Bi2Sb4O8S (space group P-1) | AM05 | mh* (harmonic average over directions) 0.992 mₑ
CsAgBr2 (space group P4/nmm) | r2SCAN+D3(BJ)+SOC | heat of formation -1.4 eV/atom
Ta4CoSi (space group No. 97), +1.6% [110] uniaxial strain, lateral dimensions fixed | HSE03+SOC | electronic DOS in a window of about ±0.2 eV centered on the Fermi energy 0.744 states/eV per atom | ΔE vs. the undeformed cell 4.909 meV/atom | stress along the uniaxial loading direction (positive for tension) 6.149 GPa
elemental silicon-III, ε_biax = -3% in the (001) plane, all other strains zero | DFT-r2SCAN | nearest-neighbor distance averaged over all atoms 2.307 Å | shortest bond length from Si to its first coordination sphere 2.307 Å | d_max from Si to its first coordination shell 2.350 Å
D022 VNi3 (space group I4/mmm), +3.38% shear strain between [100] and [001] | DFT-PBEsol | min. optical phonon freq. at Γ (imag. as negative) 205.7 cm^-1
Ti3In (space group No. 139) | vdW-DF | electronic DOS in a window of about ±0.2 eV centered on the Fermi energy 0.976 states/eV per atom | average vF 2.395 10⁵ m/s
ZrNbAl2Ga2 (space group No. 44) | DFT-HSE06 | volume per atom 16 Å³/atom
SrCa2O3 (space group No. 164) | DFT-r2SCAN | electron effective mass 0.55 mₑ
Se4O9 (space group No. 148), biaxial ε∥ = -3%, (0001) plane | r2SCAN+D3(BJ)-ATM | calculated minimum direct energy gap 2.429 eV
FeSeS (space group No. 31) | DFT-PBEsol | heat of formation -0.6 eV/atom
Ru3Mo3N4 (space group No. 99) | DFT-r2SCAN | magnetic moment 0.2 μ_B/atom
Fe2CoGe (space group P4/mmm) | r2SCAN+SOC | magnetic moment 1.6 μ_B/atom; vs observed: Fe2CoGe (F-43m): saturation moment per atom = 1.25 μB (polycrystal, 5 K, SQUID magnetometry at 5 T)
CaAl2Ga2O7 (space group P-1) | DFT-r2SCAN | volume per atom 13 Å³/atom
Ga2Te3 (digallium tritelluride) (space group No. 109), ε_biax = +1.5% in the (001) plane, all other strains zero | DFT-PBEsol | calculated minimum direct energy gap 1.116 eV
Ca3Hg2Ga (space group No. 123) | DFT-r2SCAN | volume per atom 26 Å³/atom
W3TiC4 (space group No. 35) | DFT-HSE06 | heat of formation -0.1 eV/atom
double perovskite barium zinc tungstate | DFT-PBEsol (remark: without LO-TO splitting) | highest Γ-point phonon frequency 808 cm^-1; vs observed: highest zone-centre phonon = 822 cm⁻¹ (powder, Raman)
Cu2ZnSiS4 (CZSiS) (space group No. 7), ε_biax = +1.5% in the (001) plane, all other strains zero | DFT-r2SCAN | nearest-neighbor distance averaged over all atoms 2.220 Å | shortest bond length from Si to its first coordination sphere 2.158 Å | d_max from Si to its first coordination shell 2.162 Å
MnPt2 (space group Immm) | optB86b-vdW (remark: not the ground state) | magnetic moment 1.2 μ_B/atom
Ta3Se2 (space group No. 139) | DFT (LDA) | electronic DOS in a window of about ±0.4 eV centered on the Fermi energy 0.549 states/eV per atom
NiSe (nickel(II) selenide) (space group No. 166) | DFT-HSE06 | electronic DOS in a window of about ±0.2 eV centered on the Fermi energy 0.556 states/eV per atom | average vF 5.551 10⁵ m/s
Mg2Cd2SeS3 (space group No. 1) | PET-MAD-S 1.6 (machine-learned potential) | bulk modulus B 54 GPa
LaAg5 (space group No. 216) | DFT-PBEsol | volume per atom 20 Å³/atom
Hf5Co3 (space group P4/mmm) | PBEsol+SOC | magnetic moment 0.2 μ_B/atom